Relaxed structures from a DFT study of Zr on Al's site in MgAl2O4 (Fd-3m)

They can include metastable forms and reference structures, such as a clean host or a free molecule. Learned potentials proposed many of the starting structures, and made any amorphous part.

A periodic cell (Al23Mg12O48Zr, charge -3, net moment 2 μB), relaxed in HSE06 with forces of up to 0.21 eV/Å left:
84
Lattice="-8.0847 -4.0424 4.0424 -4.0424 4.0424 8.0847 -4.0424 8.0847 -4.0424" pbc="T T T"
Al -6.084 8.077 -2.003
O -5.938 6.192 -1.932
Al -3.934 6.178 -1.937
O -3.695 4.408 -1.762
O -9.914 3.991 -0.172
Al -7.991 4.029 -0.117
O -6.045 7.965 -0.105
Al -1.986 2.023 0.021
O -6.088 4.116 -0.005
O -7.949 5.892 -0.008
Al -6.057 6.027 -0.045
O -4.203 6.241 -0.04
O -3.915 1.919 0.111
Mg -7.116 1.034 0.993
Mg -11.168 4.91 0.956
Mg -7.119 9.059 1.086
O -7.901 4.064 1.738
O -6.173 5.884 1.815
O -3.948 0.117 1.904
O -2.139 1.911 1.924
Al -6.039 4.03 1.949
Al -8.146 5.958 1.898
O -8.338 7.804 1.881
Al -4.04 2.027 2.014
O -10.089 2.151 2.034
O -10.134 6.09 1.988
Al -9.997 0.099 2.127
O -5.933 2.129 2.12
O -4.132 3.931 2.123
O -8.102 -0.101 2.218
O -12.296 3.993 2.212
Mg -5.059 -1.003 3.047
Mg -8.983 3.297 3.141
Mg -5.271 7.05 3.145
O -8.471 5.629 3.652
O -10.247 7.803 3.783
O -4.148 2.14 3.942
O -5.957 3.95 3.923
O -8.151 -1.927 3.973
O -9.904 -0.102 4.023
Al -4.061 4.063 4.043
Al -10.225 5.958 3.983
Al -8.055 0.015 4.068
O -6.198 0.148 4.116
Al -6.063 2.056 4.052
Al -12.242 4.029 4.134
Zr -7.987 7.88 4.145
O -7.955 1.973 4.169
O -10.386 4.064 4.224
O -12.132 5.891 4.177
O -7.838 10.231 4.288
Mg -11.132 1.033 5.006
Mg -7.111 5.279 5.019
Mg -11.036 9.057 5.008
O -8.008 0.148 5.924
Al -6.115 -0.089 6.008
O -6.157 1.905 5.966
O -12.132 4.115 6.037
O -3.911 4.143 5.959
O -10.313 5.881 5.956
Al -14.128 8.076 6.04
Al -8.072 2.054 6.062
Al -10.176 4.028 6.086
Al -12.171 6.025 6.069
O -12.23 7.963 6.08
O -10.005 2.127 6.192
O -8.202 3.948 6.169
O -14.058 6.19 6.187
O -5.845 6.158 6.279
Mg -8.979 7.051 6.85
Mg -9.076 -1.002 7.065
Mg -5.022 3.007 7.103
O -12.167 6.239 7.922
O -8.182 2.138 7.977
O -10.001 3.929 7.993
Al -10.11 2.025 8.085
Al -8.081 4.062 8.064
O -10.221 0.116 8.177
O -12.014 1.918 8.21
O -6.166 4.143 8.213
Al -14.063 6.177 8.191
O -13.893 4.405 8.426
O -10.201 1.91 9.985
Al -12.102 2.022 10.139

A periodic cell (Al23Mg12O48Zr, charge +1), relaxed in DD-RSH-CAM:
84
Lattice="-8.0847 -4.0424 4.0424 -4.0424 4.0424 8.0847 -4.0424 8.0847 -4.0424" pbc="T T T"
Al -4.011 6.136 -1.946
O -5.922 6.169 -1.917
O -9.963 3.949 -0.115
O -4.157 6.197 -0.08
O -5.957 7.958 -0.118
Al -2.021 2.022 0.007
Al -8.058 4.042 -0.025
Al -6.062 6.064 0
O -3.922 1.903 0.121
O -6.165 4.169 0.117
O -7.966 5.93 0.079
Mg -7.063 1.009 1.015
Mg -11.138 5.034 0.987
Mg -7.052 9.121 0.959
O -3.924 0.108 1.907
O -10.196 1.929 1.928
O -2.137 1.905 1.91
O -7.967 4.136 1.88
Al -8.112 5.991 1.945
O -6.201 5.958 1.916
Al -2.024 0.004 2.019
Al -4.04 2.021 2.021
Al -6.056 4.038 2.023
O -8.234 7.934 1.999
Al -10.034 0.029 2.092
O -5.943 2.137 2.132
O -4.156 3.935 2.134
O -10.011 6.156 2.113
O -8.177 -0.107 2.154
O -12.24 3.949 2.161
Mg -5.055 -1.009 3.022
Mg -4.999 7.048 3.011
Mg -9.069 3.051 3.056
O -8.206 -1.914 3.919
O -9.971 -0.107 3.948
O -4.158 2.139 3.921
O -5.944 3.922 3.929
O -8.234 6.042 3.89
O -10.125 7.933 3.891
Al -8.083 0 4.042
Al -6.06 2.021 4.035
Al -4.036 4.042 4.037
Al -10.18 5.991 4.013
Zr -8.082 8.085 4.042
O -6.194 0.107 4.136
Al -12.15 4.042 4.067
O -7.96 1.915 4.165
O -10.245 4.136 4.157
O -12.045 5.93 4.159
O -6.04 8.237 4.193
O -7.931 10.128 4.194
Mg -11.11 1.009 5.062
Mg -7.049 5.006 5.076
Mg -11.166 9.121 5.073
O -7.989 0.107 5.931
O -3.927 4.162 5.945
O -10.208 5.958 5.923
Al -6.132 -0.029 5.993
O -6.167 1.882 5.958
O -12.007 4.169 5.959
Al -8.09 2.021 6.065
Al -10.101 4.038 6.069
Al -12.125 6.064 6.063
O -7.932 8.237 6.085
O -9.993 2.137 6.181
O -8.196 3.923 6.181
O -14.042 6.169 6.203
O -5.956 6.203 6.169
O -12.242 7.958 6.167
Mg -9.103 -1.009 7.069
Mg -5.074 3.079 7.051
Mg -9.113 7.048 7.125
O -8.204 2.139 7.967
O -9.99 3.935 7.969
O -12.205 6.197 7.968
Al -10.104 2.021 8.085
Al -8.087 4.042 8.089
Al -14.07 6.136 8.114
O -10.218 0.108 8.2
O -12.004 1.904 8.202
O -6.18 4.162 8.198
O -10.215 1.906 9.988
Al -10.106 0.004 10.1
Al -12.118 2.022 10.104

A periodic cell (Al23Mg12O48Zr, net moment 1 μB), relaxed in DD-RSH-CAM with forces of up to 0.13 eV/Å left:
84
Lattice="-8.0847 -4.0424 4.0424 -4.0424 4.0424 8.0847 -4.0424 8.0847 -4.0424" pbc="T T T"
Al -6.066 8.084 -2.015
Al -3.993 6.139 -1.939
O -5.933 6.178 -1.914
O -9.946 3.959 -0.128
O -4.166 6.22 -0.057
O -5.971 7.964 -0.109
Al -2.02 2.021 0.004
Al -8.048 4.037 -0.037
Al -6.062 6.064 0
O -3.922 1.902 0.119
O -6.152 4.163 0.108
O -7.957 5.907 0.057
Mg -7.074 1.013 1.015
Mg -11.155 5.001 0.973
Mg -7.081 9.101 0.983
O -3.929 0.11 1.909
O -2.139 1.905 1.912
O -7.957 4.121 1.854
O -6.191 5.949 1.913
Al -8.13 5.989 1.94
O -8.262 7.857 1.909
O -10.151 1.952 1.959
Al -4.04 2.021 2.021
Al -6.057 4.044 2.015
Al -10.051 0.049 2.097
O -5.942 2.138 2.13
O -4.152 3.932 2.133
O -10.057 6.132 2.082
O -8.176 -0.112 2.159
O -12.251 3.965 2.188
Mg -5.052 -1.015 3.033
Mg -5.018 7.061 3.023
Mg -9.053 3.084 3.069
O -8.275 5.952 3.816
O -8.208 -1.924 3.916
O -4.159 2.141 3.923
O -5.945 3.926 3.927
O -10.15 7.9 3.875
O -9.958 -0.113 3.966
Al -8.082 0 4.042
Al -6.061 2.022 4.039
Al -4.039 4.043 4.038
Al -10.166 5.988 3.995
Zr -8.083 8.082 4.04
O -6.207 0.113 4.119
Al -12.16 4.047 4.079
O -7.958 1.925 4.169
O -10.262 4.126 4.17
O -12.049 5.925 4.168
O -6.015 8.269 4.21
O -7.89 10.217 4.268
Mg -11.113 1.015 5.051
Mg -7.076 5.036 5.053
Mg -11.147 9.109 5.062
O -7.989 0.112 5.926
O -3.927 4.161 5.944
O -10.203 5.954 5.931
Al -6.113 -0.049 5.989
O -6.163 1.882 5.957
O -12.012 4.171 5.975
Al -8.082 2.02 6.065
Al -10.104 4.045 6.07
Al -12.125 6.064 6.063
O -9.992 2.138 6.185
O -8.195 3.924 6.183
O -14.047 6.173 6.195
O -5.96 6.203 6.17
O -12.238 7.956 6.152
O -7.903 8.313 6.174
Mg -9.091 -1.013 7.07
Mg -5.046 3.049 7.074
Mg -9.084 7.069 7.101
O -8.2 2.139 7.968
O -9.99 3.932 7.974
O -12.2 6.202 7.958
Al -10.104 2.021 8.085
Al -8.084 4.043 8.089
Al -14.083 6.14 8.131
O -10.217 0.11 8.195
O -12.008 1.904 8.201
O -6.177 4.159 8.2
O -10.216 1.905 9.985
Al -10.103 -0.003 10.099
Al -12.126 2.023 10.104

A periodic cell (Al23Mg12O48Zr, charge -1, net moment 2 μB), relaxed in DD-RSH-CAM:
84
Lattice="-8.0847 -4.0424 4.0424 -4.0424 4.0424 8.0847 -4.0424 8.0847 -4.0424" pbc="T T T"
Al -6.072 8.082 -2.01
O -5.939 6.185 -1.916
Al -3.978 6.152 -1.95
O -9.92 3.976 -0.148
Al -8.028 4.038 -0.062
O -4.184 6.224 -0.053
O -5.997 7.964 -0.102
Al -2.013 2.023 -0.001
O -7.95 5.904 0.046
Al -6.063 6.059 -0.006
O -3.92 1.907 0.113
O -6.13 4.158 0.085
Mg -7.085 1.024 1.007
Mg -11.169 4.958 0.955
Mg -7.1 9.091 1.021
O -7.936 4.097 1.816
O -3.935 0.115 1.905
O -2.144 1.908 1.911
O -6.189 5.936 1.902
Al -8.149 5.969 1.937
O -8.286 7.831 1.911
O -10.125 2.002 1.999
Al -4.04 2.024 2.02
Al -6.054 4.044 2.001
O -10.089 6.105 2.035
Al -10.027 0.087 2.097
O -5.935 2.137 2.132
O -4.148 3.932 2.134
O -8.15 -0.108 2.181
O -12.273 3.976 2.204
Mg -5.053 -1.016 3.039
Mg -9.032 3.142 3.092
Mg -5.075 7.071 3.065
O -8.368 5.813 3.756
O -10.216 7.831 3.839
O -8.202 -1.93 3.923
O -4.158 2.142 3.93
O -5.946 3.934 3.927
O -9.944 -0.108 3.975
Al -8.075 0.003 4.05
Al -6.06 2.029 4.048
Al -4.044 4.047 4.043
Al -10.187 5.969 3.977
O -6.205 0.12 4.125
Al -12.187 4.039 4.097
Zr -8.056 8.025 4.071
O -7.952 1.939 4.173
O -10.309 4.098 4.188
O -12.08 5.903 4.176
O -5.917 8.35 4.265
O -7.835 10.272 4.29
Mg -11.118 1.024 5.04
Mg -7.096 5.093 5.029
Mg -11.105 9.091 5.024
O -8 0.12 5.919
O -3.924 4.157 5.948
O -10.224 5.936 5.936
Al -6.119 -0.075 6.006
O -6.164 1.887 5.961
O -12.04 4.158 5.995
Al -8.077 2.029 6.064
Al -10.124 4.043 6.071
Al -12.131 6.059 6.062
O -12.226 7.964 6.128
Al -14.134 8.082 6.053
O -9.993 2.137 6.189
O -8.197 3.934 6.179
O -14.041 6.184 6.187
O -5.938 6.2 6.187
O -7.859 8.352 6.209
Mg -9.06 7.072 7.048
Mg -9.085 -1.016 7.072
Mg -5.03 3.024 7.095
O -12.178 6.223 7.941
O -8.195 2.142 7.967
O -9.991 3.932 7.977
Al -10.105 2.024 8.084
Al -8.082 4.047 8.081
Al -14.075 6.15 8.146
O -10.219 0.115 8.19
O -12.011 1.907 8.205
O -6.177 4.157 8.201
O -10.214 1.908 9.981
Al -12.125 2.023 10.111

A periodic cell (Al23Mg12O48Zr, charge -2, net moment 3 μB), relaxed in DD-RSH-CAM with forces of up to 0.13 eV/Å left:
84
Lattice="-8.0847 -4.0424 4.0424 -4.0424 4.0424 8.0847 -4.0424 8.0847 -4.0424" pbc="T T T"
Al -3.956 6.15 -1.948
O -5.938 6.177 -1.93
O -3.716 4.365 -1.783
O -9.939 3.968 -0.161
Al -8.023 4.031 -0.086
O -4.201 6.239 -0.052
O -6.017 7.961 -0.119
Al -1.993 2.029 0.011
O -6.122 4.141 0.031
O -7.956 5.898 0.017
Al -6.061 6.041 -0.031
O -3.913 1.911 0.11
Mg -7.108 1.032 0.996
Mg -11.161 4.948 0.964
Mg -7.111 9.069 1.037
O -7.921 4.089 1.772
O -6.186 5.907 1.844
O -3.94 0.118 1.9
O -2.144 1.907 1.912
Al -8.148 5.973 1.914
O -8.313 7.833 1.913
Al -2.036 -0.009 2.028
Al -4.042 2.028 2.011
O -10.114 2.1 2.009
Al -6.051 4.039 1.966
O -10.109 6.105 2.014
Al -9.995 0.11 2.129
O -5.934 2.14 2.125
O -4.146 3.932 2.125
O -8.114 -0.1 2.219
O -12.286 3.968 2.185
Mg -5.062 -1.005 3.038
Mg -9.007 3.226 3.118
Mg -5.181 7.067 3.107
O -8.428 5.711 3.697
O -10.215 7.832 3.81
O -4.157 2.147 3.93
O -5.946 3.941 3.92
O -8.171 -1.929 3.953
O -9.905 -0.1 4.011
Al -4.052 4.058 4.039
Al -10.212 5.973 3.978
Al -8.053 0.008 4.071
O -6.196 0.14 4.131
Al -6.061 2.043 4.05
Al -12.211 4.031 4.103
Zr -7.98 7.874 4.15
O -7.946 1.961 4.178
O -10.353 4.089 4.203
O -12.108 5.897 4.169
O -7.859 10.173 4.266
Mg -11.129 1.032 5.015
Mg -7.094 5.174 5.032
Mg -11.087 9.068 5.014
O -7.993 0.14 5.928
O -10.283 5.905 5.94
Al -6.103 -0.07 6.021
O -6.156 1.902 5.969
O -12.095 4.14 6.003
O -3.917 4.152 5.951
Al -8.075 2.043 6.064
Al -10.159 4.038 6.074
Al -12.156 6.04 6.064
O -12.243 7.96 6.108
O -10 2.139 6.191
O -8.205 3.94 6.179
O -14.055 6.177 6.187
O -5.878 6.185 6.246
Mg -9.018 7.067 6.943
Mg -9.086 -1.004 7.062
Mg -5.024 3.024 7.101
O -12.177 6.238 7.925
O -8.195 2.146 7.968
O -9.999 3.931 7.979
Al -10.113 2.027 8.083
Al -8.086 4.058 8.072
O -10.224 0.118 8.185
O -12.014 1.911 8.211
O -6.173 4.153 8.207
Al -14.073 6.149 8.168
O -13.911 4.364 8.406
O -10.213 1.906 9.981
Al -10.097 -0.009 10.089
Al -12.113 2.028 10.131

A periodic cell (Al23Mg12O48Zr, charge -3, net moment 2 μB), relaxed in DD-RSH-CAM with forces of up to 0.19 eV/Å left:
84
Lattice="-8.0847 -4.0424 4.0424 -4.0424 4.0424 8.0847 -4.0424 8.0847 -4.0424" pbc="T T T"
Al -6.082 8.072 -2.005
O -5.94 6.19 -1.929
Al -3.928 6.179 -1.944
O -3.69 4.421 -1.771
O -9.92 3.982 -0.172
Al -7.998 4.028 -0.106
O -4.203 6.246 -0.051
O -6.03 7.959 -0.114
Al -1.981 2.018 0.023
O -6.099 4.125 -0.001
O -7.949 5.889 0
Al -6.055 6.026 -0.045
O -3.906 1.908 0.12
Mg -7.118 1.035 0.994
Mg -11.164 4.923 0.96
Mg -7.115 9.055 1.062
O -7.898 4.075 1.742
O -6.172 5.881 1.807
O -3.943 0.118 1.904
O -2.14 1.906 1.921
Al -6.039 4.032 1.949
Al -8.147 5.961 1.9
O -8.337 7.806 1.878
Al -4.04 2.025 2.011
O -10.093 2.161 2.029
O -10.139 6.1 1.984
Al -10 0.094 2.125
O -5.929 2.134 2.119
O -4.134 3.925 2.123
O -8.109 -0.103 2.223
O -12.297 3.983 2.205
Mg -5.06 -1.005 3.046
Mg -8.988 3.293 3.136
Mg -5.255 7.053 3.152
O -8.481 5.64 3.64
O -10.246 7.807 3.785
O -4.153 2.141 3.933
O -5.944 3.939 3.914
O -8.15 -1.925 3.974
O -9.9 -0.104 4.016
Al -4.06 4.06 4.042
Al -10.221 5.962 3.983
Al -8.056 0.017 4.068
O -6.204 0.151 4.122
Al -6.063 2.057 4.052
Al -12.231 4.029 4.127
Zr -7.993 7.885 4.135
O -7.947 1.976 4.178
O -10.381 4.075 4.227
O -12.122 5.889 4.176
O -7.843 10.231 4.284
Mg -11.131 1.034 5.004
Mg -7.114 5.276 5.02
Mg -11.061 9.053 5.012
O -8.002 0.15 5.92
Al -6.113 -0.091 6.01
O -6.159 1.904 5.965
O -12.127 4.124 6.025
O -3.902 4.142 5.955
O -10.322 5.876 5.956
Al -14.13 8.071 6.043
Al -8.073 2.055 6.063
Al -10.176 4.031 6.086
Al -12.17 6.025 6.071
O -12.239 7.958 6.095
O -10.006 2.132 6.196
O -8.212 3.935 6.182
O -14.055 6.188 6.184
O -5.827 6.15 6.296
Mg -8.97 7.052 6.862
Mg -9.077 -1.005 7.065
Mg -5.024 3.022 7.1
O -12.178 6.244 7.923
O -8.191 2.14 7.973
O -10.003 3.923 7.992
Al -10.113 2.024 8.085
Al -8.083 4.059 8.066
O -10.221 0.118 8.182
O -12.006 1.907 8.219
O -6.17 4.142 8.222
Al -14.07 6.177 8.196
O -13.901 4.415 8.431
O -10.203 1.905 9.984
Al -12.101 2.018 10.144
